Calculated properties

ordered Mg₀.₆₂₅Zn₀.₃₇₅S in R3m, no. 160 by r²SCAN (remark: doubtful: it includes the strain energy of another functional's geometry) → E_form -1.3 eV per atom
ordered Cd₂Bi₃I₀.₅Cl₀.₅ in C2, no. 5 by r²SCAN → E_form -0.2 eV per atom
HfSiO₄ (hafnium silicate) in F-43m, no. 216 by GGA-PBEsol → E_form -3.1 eV per atom [lab value: HfSiO4 (I41/amd): formation enthalpy -2050 kJ/mol (powder, 298 K, drop solution calorimetry)]
Ag₃In₅Sn₃Sb in Amm2, no. 38 by GGA-PBEsol → E_form 0.0 eV per atom
K₂ZnZrS₄ in F-43m, no. 216 by GGA-PBEsol (remark: doubtful: it includes the strain energy of another functional's geometry) → E_form -1.0 eV per atom
HgZn₂PSb in P4mm, no. 99 by PET-OMat-S (machine-learned potential) (remark: doubtful: it includes the strain energy of another functional's geometry) → E_form 0.1 eV per atom
TaSiC₂ in R3m, no. 160 by GGA-PBEsol → E_form 0.1 eV per atom
MgHfO₃ (magnesium hafnate) in R3c, no. 161 by GGA-PBE → E_form -3.2 eV per atom
MgZn₂O₃ in Cm, no. 8, Cm ordering, 44% unlike pairs by GGA-PBEsol → E_form -1.9 eV per atom
VCr₂O₆ in P4₂/mnm, no. 136 by GGA-PBEsol → E_form -2.2 eV per atom
ordered InP₀.₅Sb₀.₅ in P3m1, no. 156 by DFT-LDA (remark: doubtful: it includes the strain energy of another functional's geometry) → E_form -0.1 eV per atom
CdZnSeTe in R3m by GGA-PBEsol → E_form -0.3 eV per atom